First-principles data

According to r2SCAN+rVV10, monoclinic Pb$_{4}$SBr$_{6}$ in Cm, #8 has a volume of 30.5 Å3/atom.
According to DFT (PBEsol), BaTh3P4 in Pm-3m has a volume of 26.0 Å3/atom.
At the DFT (r2SCAN) level, Zr2O in Pnnm shows a volume of 15.9 Å3/atom.
According to r2SCAN+rVV10, monoclinic NaSn$_{2}$Br$_{5}$ in C2/c, #15 has a volume of 30.0 Å3/atom.
According to DFT (r2SCAN), tetragonal Pd$_{5}$HgP in P4/mmm, #123 has a volume of 15.7 Å3/atom.
At the r2SCAN+D4 level, hexagonal Li$_{3}$Sb shows a volume of 18.5 Å3/atom. In experiments on Li3Sb (P63/mmc), the volume is 19.88 Å³/atom (diffraction).
At the DFT (r2SCAN) level, CaZnGe in P63/mmc shows a volume of 21.6 Å3/atom.
At the DFT (r2SCAN) level, fergusonite HoNbO$_{4}$ shows a volume of 12.1 Å3/atom.
According to r2SCAN+rVV10, antifluorite K$_{2}$PdCl$_{6}$ has a volume of 24.8 Å3/atom. Experiment gives it a volume of 24.86 Å³/atom (diffraction).
At the DFT (PBEsol) level, cubic Ba$_{2}$Sr$_{2}$Ti$_{3}$GeO$_{12}$ in Pn-3m, #224 shows a volume of 12.0 Å3/atom.
At the DFT (r2SCAN) level, monoclinic Tl$_{2}$AgCuS$_{2}$ in P2$_{1}$/m, #11 shows a volume of 23.7 Å3/atom.
According to r2SCAN+rVV10, tetragonal LiRuAs in P4/nmm, #129 has a volume of 16.2 Å3/atom.